First-principles data

formula, symmetry, case, method, result, experimental value
ScPd2Tl, "Fm-3m, #225", -, r2SCAN meta-GGA, bulk modulus 127 GPa, -
LaAlSiTe, "P-3m1, #164", -, r2SCAN+rVV10, average volume per atom 28.6 A^3/atom, -
LuAl(BO3)2, R-3, -, DFT (PBE), average volume per atom 9.8 A^3/atom, -
RbLiTiF6, "P-1, #2", spin-restricted, r2SCAN+U, theoretical electronic band gap 3.91 eV, -
YSCl, "Pmmn, #59", -, G0W0 with spin-orbit coupling, theoretical electronic band gap 4.75 eV, -
BaHgO2, "R-3m, #166", -, r2SCAN meta-GGA, ρ 6.44 g cm⁻³; atomisation energy per atom 3.82 eV atom⁻¹, -
Cs2Rb3K4As3, P-3m1, -, r2SCAN+rVV10, net spin moment 0.00 μ_B/atom, -
RuPdP, "P4/nmm, #129", -, r2SCAN meta-GGA, formation energy -0.58 eV atom⁻¹, -
HgAu2S2, "C2/m, #12", -, r2SCAN+rVV10, ρ 9.15 g cm⁻³, -
LiCuO2, "C2/m, #12", -, HSE06 hybrid DFT, theoretical minimum direct band gap 2.77 eV, -
Rb2PbCl6, "Fm-3m, #225", -, HSE06 hybrid DFT, theoretical minimum direct band gap 2.29 eV, -
ScTiSb, I4/mmm, -, DFT (PBE), net spin moment 0.00 μ_B/atom, -
Na2MoCl4, "P4/mmm, #123", -, r2SCAN+rVV10, net spin moment 0.00 μ_B/atom, -
Cs2LiMoF5, "P4/mmm, #123", -, r2SCAN+U, ρ 4.58 g cm⁻³; decomposition energy ΔE_d (compound minus competing phases) 165 meV/atom, -
TeO2, "P2_1, #4", -, HSE06 hybrid DFT, average volume per atom 16.4 A^3/atom, TeO2 (P41212): volume = 14.70 Å³/atom (diffraction)
Li2AlRhS4, "P2/c, #13", -, r2SCAN meta-GGA, formation energy -1.19 eV atom⁻¹, -